| Crystal | Space group | experiment | Functional | Remark | Formation energy [eV per atom] |
|---|---|---|---|---|---|
| orthorhombic Fe$_5$Pt$_6$Pd | #65 | - | PBEsol | - | -0.20 |
| tetragonal BeNi$_2$Si | #123 | - | PET-OMat-S (machine-learned potential) | - | -0.45 |
| tetragonal Ba$_2$NiGe$_2$O$_7$ | #113 | - | r²SCAN | - | -2.24 |
| orthorhombic ordered Ta$_{1.5}$Nb$_{0.5}$WPt | #25 | - | LDA | doubtful: it includes the strain energy of another functional's geometry | -0.29 |
| scheelite-type CaMoO4 | I41/a | formation enthalpy = -1546 kJ/mol (298 K, Kubaschewski's thermochemical tables) | r2SCAN+rVV10 | - | -2.80 |
| ZrNb2WSe8 | Pmm2 | - | rVV10 | - | -0.76 |
| L12 AgCu3 | Pm-3m | - | OFR2 | - | 0.09 |
| Mo2SSe3 | Pmm2 | - | LDA | doubtful: it includes the strain energy of another functional's geometry | -0.80 |